rhodium silicide [C2/m] by r²SCAN → V/N 13.0 Å³/atom [experiment: RhSi (P21/c): volume 13.04 Å³/atom (diffraction)]
CaZnAsI [R-3m] by MACE-MPA-0+D3(BJ) (machine-learned potential) → V/N 27.2 Å³/atom
Si2SbTe2Se [Pm] by optB88-vdW → V/N 28.8 Å³/atom
Cs2LiInCl6 [Fm-3m] by SevenNet-l3i5 (machine-learned potential) → V/N 28.9 Å³/atom [experiment: Cs2LiInCl6 (R-3m): volume 28.02 Å³/atom (diffraction)]
Ni4N3 [I4/mmm] by PBEsol → V/N 8.5 Å³/atom
BaBi4O6Br2 [I4/mmm] by rVV10 → V/N 20.5 Å³/atom
Ca4Cu8GaGeAs6 [I-42m] by PET-OMAD-S (machine-learned potential) → V/N 17.0 Å³/atom
Co2Pt [Cmcm], ferromagnetic alignment by mBEEF → V/N 12.3 Å³/atom
Cd4SnSiO8 [P2/m], 6 GPa by PBEsol → V/N 11.4 Å³/atom
Cd2Zn3Te2O3 [P1] by r²SCAN → V/N 18.7 Å³/atom
molybdenum dioxide [Pa-3] by SevenNet-l3i5 (machine-learned potential) → V/N 11.2 Å³/atom [experiment: MoO2 (P21/c): volume 10.83 Å³/atom (diffraction)]
Co4Pt5Cu [P4/mmm], +3% equibiaxial strain in (001) by PBEsol → V/N 13.3 Å³/atom
La2S2Te [Immm] by r²SCAN → V/N 36.2 Å³/atom
calcium hydride [Fm-3m], -1% equibiaxial strain in (001) by LDA → V/N 12.3 Å³/atom [experiment: unstrained CaH2 (Pnma): volume 12.23 Å³/atom (293 K, diffraction)]
CaGa4O7 [C2/c], +0.5% uniaxial deformation along [010] by PBEsol → V/N 13.6 Å³/atom [experiment: unstrained CaGa4O7 (C2/c): volume 13.36 Å³/atom (diffraction)]
Ti3NbC2N2 [R3m] by GFN1-xTB (tight binding) → V/N 9.0 Å³/atom
NaAlSiO4 [I-4] by HSEsol → V/N 13.2 Å³/atom [experiment: NaAlSiO4 (P32): volume 13.44 Å³/atom (300 K, diffraction)]
NbS2 [R-3m], -1% uniaxial strain along [11-20] by r²SCAN+D3(BJ) → V/N 19.7 Å³/atom
Ba3SSe2 [P-3m1] by HSE06 → V/N 35.2 Å³/atom
Cr4PdAlS8 [F-43m], ferromagnetic alignment by LDA → V/N 16.7 Å³/atom
CoB [I41/amd], +1% biaxial strain in the (001) plane by MACE-MPA-0 (machine-learned potential) → V/N 8.0 Å³/atom [experiment: unstrained CoB (Pnma): volume 7.86 Å³/atom (diffraction)]
Mo10CuRhAl4 [I-42m] by PBEsol → V/N 14.7 Å³/atom
RhSn2 [Cmce], -1% biaxial strain in the (010) plane by HSE12 → V/N 19.8 Å³/atom [experiment: unstrained RhSn2 (I4/mcm): volume 19.37 Å³/atom (diffraction)]
C5F2BrI2N [P2_1/c] by LDA → V/N 18.3 Å³/atom